Computed values

Calculations on SrB₂S₄ [P2₁/c] with r2SCAN meta-GGA yield a cell volume per atom of 19 Å3/atom. Measurements on it find a volume of 18.67 Å³/atom (diffraction).
Calculations on KNi₅Ge₃ [P4/mmm] with r2SCAN meta-GGA yield a cell volume per atom of 16 Å3/atom.
With DFT (PBEsol), we obtain for Ca3InTe4 [Pm-3m] a cell volume per atom of 31 Å3/atom.
Calculations on CaTcSiO₅ [C2/c] with r2SCAN meta-GGA yield a cell volume per atom of 12 Å3/atom.
Calculations on RbHfAsSe [R3m] with r2SCAN meta-GGA yield a cell volume per atom of 27 Å3/atom.
With r2SCAN meta-GGA, we obtain for FeSi₁₆H₁₂ [P1̄] a cell volume per atom of 18 Å3/atom.
Calculations on Sr₄Bi₃Mn₇AlO₂₄ [R3] with HSE06 hybrid DFT yield a cell volume per atom of 11 Å3/atom.
Calculations on Cs₄Ta₃VN₈ [P4̄] with r2SCAN meta-GGA yield a cell volume per atom of 21 Å3/atom.
With r2SCAN0, we obtain for HfSi₂₃O₄₈ [C2/m] a cell volume per atom of 8 Å3/atom.
Calculations on FrNb3O6 [R-3] with r2SCAN+rVV10 yield a cell volume per atom of 17 Å3/atom.
Calculations on Ni₃ReTe₈ [P3̄m1] with r2SCAN meta-GGA yield a cell volume per atom of 24 Å3/atom.
Calculations on Mg₄Be₆O(PO₄)₆ [P23] with r2SCAN meta-GGA yield a cell volume per atom of 12 Å3/atom.
With HSE06 hybrid DFT, we obtain for AgCuScInO₄ [P3m1] (NSP calculation) a cell volume per atom of 14 Å3/atom.
With r2SCAN meta-GGA, we obtain for Ti₂NbAu₂B₄ [R3̄m] (NSP calculation) a cell volume per atom of 12 Å3/atom.
With r2SCAN meta-GGA, we obtain for Hf₄N₅ [I4/m] a cell volume per atom of 13 Å3/atom.
With r2SCAN meta-GGA, we obtain for NaHfTi₂N₄ [R3̄m] a cell volume per atom of 11 Å3/atom.